Computed values

Q: What does DFT-LDA give for K6Yb3P5S20 (C2/c)?
A: The lattice constant a is 26.412 Å, the lattice constant b is 12.279 Å, the lattice constant c is 24.624 Å and the cell angle β is 117.84 degrees.

Task: estimate the r²SCAN+D3 result for spinel ZnFe2O4 (Fd-3m) (remark: without LO-TO splitting).
Answer: highest zone-center phonon 657 cm⁻¹
As measured, it has a highest zone-centre phonon of 647 cm⁻¹ (spinel, 300 K, Raman spectroscopy).

Task: estimate the revPBE result for cubic La2O3 (Ia-3).
Answer: formation energy -3.29 eV per atom
As measured, La2O3 (P-3m1) has a formation enthalpy of -435 kcal/mol, or -3.77 eV/atom (298 K).

Q: What does optB86b-vdW give for alpha-B3BiO6?
A: The isotropic shear modulus is 31.7 GPa, the isotropic Young's modulus is 77.7 GPa, the isotropic Poisson's ratio is 0.227, the elastic constant C11 is 223 GPa, the elastic constant C12 is 62.6 GPa and the elastic constant C13 is 67.1 GPa.